Measurements on unstrained OZn (P63mc) find a band gap of 3.2 eV (300 K). Calculations on wurtzite OZn in P63mc (biaxially strained by +2.4% in the (0001) plane) with PBEsol yield a calculated direct band gap of 0.700 eV. Calculations on AgS2Ti in P-3m1 with RPBE yield a density of states within about 0.2 eV of the Fermi energy of 0.698 states/eV per atom and an average Fermi velocity of 2.925 10⁵ m/s. With PBE, we obtain for B2 YAu in Pm-3m a heat of formation of -0.90 eV/atom. With PBEsol, we obtain for layered LiO2Rh (biaxially strained by -1% in the (0001) plane) a volume per atom of 9.2 Å3/atom. With PBE, we obtain for Re2Ta in P-3m1 a density of states within about 0.2 eV of the Fermi energy of 0.784 states/eV per atom and an average Fermi velocity of 6.024 10⁵ m/s. In experiments on unstrained CdF2 (Fm-3m), the volume is 13.03 Å³/atom (diffraction). Calculations on fluorite CdF2 in Fm-3m (+1.6% biaxial strain in the (001) plane) with PBEsol yield a volume per atom of 13.2 Å3/atom. With GFN1-xTB (tight binding), we obtain for O2Ti(B) a relative energy (anatase structure taken as zero) of -76.73 meV/atom. Calculations on MgZnSe2 in R3m with PBEsol (remark: without LO-TO splitting) yield a top zone-centre optical mode of 294 cm⁻¹.